| Compound | Space group | System | lab value | Theory | Remark | Calculated band gap [eV] |
|---|---|---|---|---|---|---|
| SnPbSrO₄ | Cmcm, orthorhombic | same cell size and shape as SrCaSnO₄ | - | DFT-HSE06 | - | 4.00 |
| Ba2MnZnO2SeS | P3m1 | - | - | DFT-PBEsol | doubtful: two programs disagree under PBEsol | 0.32 |
| K₂SI₃Br₃ | Fmm2, orthorhombic | - | - | DFT (LDA) | - | 0.22 |
| Mn₂SeTe | P3m1, trigonal | - | Mn2SeTe (alloy, P63mc): band gap = 2.7 eV (film, UV-visible optical transmission) | WC | not the ground state | 0.00 |
| In₂CdSiO₆ | R3, rhombohedral | +4.5% [0001] uniaxial strain | - | r²SCAN0 | - | 3.92 |
| VMgBr₆ | R3̄, rhombohedral | - | - | HSEsol | doubtful: the run may have ended in a false, metastable or unconverged electronic or spin state | 0.00 |
| Pb₅SO₈ | P2₁/c, monoclinic | (001) plane strained biaxially by +2% | - | HSEsol+SOC | - | 3.15 |
| Ni3Cu2Zn3 | Immm | +3% biaxial strain in the (001) plane, other dimensions held | - | DFT-r2SCAN | - | 0.00 |